ordered Sn0.0625Ge0.75Si0.1875 (space group P3m1, trigonal), ε_biax = +3% in the (0001) plane by r²SCAN -> strain component in the direction normal to (0001) -0.805 %
Ag3Ga intermetallic (space group Pm-3m, cubic) by r²SCAN -> average DOS within approximately ±0.2 eV of the Fermi level 0.300 states/eV per atom, average electron speed at the Fermi level 12.00 10⁵ m/s
barium indium aluminum germanide (BaInAlGe2) (space group P3m1, trigonal) by HSE06 -> lowest optical phonon frequency at Γ (imaginary shown as negative) 52.28 1/cm
Rb2K2CdBi2 intermetallic (space group R-3m, rhombohedral) by r²SCAN -> cell volume per atom 49 A^3/atom
Ti4WIr3 (space group I4/mmm) by r²SCAN -> phonon contribution to the basal-plane electrical resistivity at 300 K 27.39 μΩ cm, c-axis resistivity due to electron-phonon scattering at 300 K 49.97 μΩ cm, λ_ep 0.449, electron mean free path (EMFP) at 300 K 5.234 nm
Li8SF6 (space group R-3, rhombohedral) by HSE06 -> ΔE_f -2.7 eV per atom
cesium potassium iodide (CsK2I3) (space group P-3m1, trigonal) by PBEsol (remark: without LO-TO splitting) -> top zone-centre optical mode 123 1/cm
cesium copper carbide (CsCuC2) (space group P4/mmm, tetragonal) by SG4 -> lowest optical phonon frequency at Γ (imaginary shown as negative) 24.53 1/cm, orientationally averaged electronic relative permittivity ε_r,∞ 3.657, mean long-wavelength refractive index 1.912
KAu2PSe4 (space group I222, orthorhombic), at 1.5 GPa by SevenNet-l3i5 (machine-learned potential) (remark: doubtful: it relaxed to a cell whose proportions differ from the given one's by over 8%; without LO-TO splitting) -> top zone-centre optical mode 341 1/cm
lutetium gold oxide (LuAuO2) (space group P6_3/mmc, hexagonal) by PBEsol+U+D3 -> theoretical lowest direct band-gap energy E_dir 2.534 eV
CaBi2SnO6 (space group R3) by MACE-MPA-0 (machine-learned potential) -> lowest optical phonon frequency at Γ (imaginary shown as negative) 67.23 1/cm
tin sesquiselenide (Sn2Se3) (space group R-3m, rhombohedral) by LDA -> cell volume per atom 25 A^3/atom
Gd3YIr6Ga2 intermetallic (space group R3m, rhombohedral) by HSE06 -> average DOS within approximately ±0.4 eV of the Fermi level 0.412 states/eV per atom, spin polarisation in the vicinity of the Fermi level 6.06 %, max. atomic spin moment m_s 7.114 μB, formation energy referenced to the R-3m phases of Y2Ir3Ga and Gd2Ir3Ga 0.688 meV/atom
HfZr2Nb6Mo3 intermetallic (space group Cmmm, orthorhombic) by PBEsol (remark: doubtful: the k-mesh, or the interpolation on it, may be too coarse) -> cell length a 4.555 angstrom, b lattice parameter 13.69 angstrom
yttrium indium selenide (YInSe2) (space group R-3m, rhombohedral) by PBEsol -> direction-averaged hole mass m_h (harmonic mean) 0.187 m_0, Hill shear modulus 25.43 GPa, isotropic Young's modulus in the Voigt–Reuss–Hill (VRH) scheme 63.62 GPa, elastic stiffness constant C11 74.44 GPa, elastic stiffness constant C12 19.99 GPa
CuTl3Sb2Te2 (space group P-4m2, tetragonal), with the lattice vectors of CuIn3Sb2Te2 by HSE06 -> theoretical energy gap 0.0 eV
In2AlBN4 (space group I-4), +2% uniaxial strain along [110], other dimensions held by PET-OMat-S (machine-learned potential) -> E_strain 4.732 meV/atom, uniaxial stress (+ tensile, − compressive) 6.470 GPa
As2OS2 (space group Cmc2_1, orthorhombic) by MACE-MPA-0+D3(BJ) (machine-learned potential) -> cell volume per atom 19 A^3/atom
barium silver tin sulfide (BaAg2SnS4) (space group I222, orthorhombic), under uniaxial strain of -3.6% in the [010] direction by HSE06 -> cell volume per atom 25 A^3/atom; vs lab value: unstrained BaAg2SnS4 (I222): volume 24.78 Å³/atom (diffraction)
SrCuGaN (space group P4/nmm) by PBEsol -> ΔE_f -0.5 eV per atom
Ca4I5Cl3 (space group Cm) by HSE06+D3(BJ) -> theoretical energy gap 4.8 eV
PbBrI (space group R-3m, rhombohedral), +2% (0001) biaxial strain, out-of-plane dimension fixed by HSE12s -> theoretical lowest direct band-gap energy E_dir 3.014 eV
vanadium molybdenum chromium oxide (VMo2CrO6) (space group R3, rhombohedral), at 8 GPa by r²SCAN -> cell volume per atom 10 A^3/atom
Pt2NiGa intermetallic (space group P4/mmm, tetragonal), under +2.25% shear between [001] and [100] by LDA (VWN) -> magnetization M 0.0 μB per atom